Simulation summary

Formula  Space group  Functional  Volume [Å³/atom]  measured
V2GaSn2  No. 64  PBE  17.9  volume 17.69 Å³/atom (diffraction)